First-principles data

InBiSb2S3Te3 (Cm), Cm-ordered, unlike-pair fraction 100% by PBE0 (remark: doubtful: it includes the strain energy of another functional's geometry) => energy relative to the ordered Pm structure -9.448 meV per atom
BNH5I (Cmc21) by rev-vdW-DF2 => median photon energy of the optical transitions 7.573 eV
ScBiSb2S3Te3 (Pm) by MN12-SX => calculated Eg^dir 1.207 eV, median photon energy of the optical transitions 3.065 eV
HfNbZrS6 (R3) by r2SCAN+SOC => D(E) averaged from about 0.2 eV below to about 0.2 eV above EF 0.514 states/eV per atom
Ti2Pd2GeSi (Pmc2_1) by PBEsol => E_f -0.86 eV per atom
CePt (Pm-3m) by WC => magnetic moment per atom 0.01 μB/atom
USb (P6_3/mmc), initially NiAs-type by PBEsol => cell volume per atom 28.1 Å3/atom; vs experiment: USb (Fm-3m): volume = 29.85 Å³/atom (diffraction)
Cu2CdSiS2Te2 (C2) by MS-PBEl => cell volume per atom 23.3 Å3/atom
W5Ta (P4/mmm), (001) in-plane biaxial strain of +2% by HSE06 => D(E) averaged from about 0.2 eV below to about 0.2 eV above EF 0.264 states/eV per atom
InGa4P4Sb (Imm2), (001) in-plane biaxial strain of +1% by HSE06 => E_strain 1.638 meV per atom, mean in-plane normal stress in the tension-positive convention 1.158 GPa
A15 Nb3Au by optB88-vdW => cell volume per atom 18.0 Å3/atom; vs experiment: volume = 17.66 Å³/atom (diffraction)
Zr4Ir4Si3Ge (Pm), -4.5% uniaxial strain along [100], other dimensions held by HSE06 => D(E) averaged from about 0.4 eV below to about 0.4 eV above EF 0.420 states/eV per atom, E_strain 38.61 meV per atom, uniaxial normal stress (compression negative) -17.75 GPa
C4H12Cl2CoN20 (P4nc), at a pressure of 4 GPa by r2SCAN => lowest zone-center optical phonon frequency (negative if imaginary) 64.16 cm⁻¹
NaCd2InS4 (Cm) by HSE06 => calculated band gap Eg 2.27 eV
LiCuBi2O2S2 (P-4m2) by rev-vdW-DF2 => calculated band gap Eg 0.78 eV
Cu4STe3 (P4mm) by TM (remark: doubtful: it includes the strain energy of another functional's geometry) => E_f -0.07 eV per atom